Simulation summary

PBEsol gives Al$_{2}$Pt$_{9}$Ge (No. 164) a density of states within about 0.4 eV of the Fermi level of 0.461 states/eV per atom.

r2SCAN gives PdAuSn8 (C222) a volume of 24.8 Å³ per atom.

PBE+D3(BJ) gives NbCl$_{4}$ (No. 12) a lattice constant a of 11.74 Å, a lattice constant b of 6.796 Å, a lattice constant c of 8.191 Å, a density of 3.195 g/cm³, a mean distance to the nearest neighbour of 2.376 Å and a β of the conventional cell of 131.7 °. In the lab, NbCl4 (C2/m) shows b = 6.838 Å (powder X-ray diffraction, on the paper's own axes) and a density of 3.14 g/cm³.

PBE gives a two-dimensional crystal of ordered GaSe$_{0.5}$S$_{0.5}$ (+1% uniaxial strain along a shortest lattice vector) an electron effective mass of 0.19 electron masses.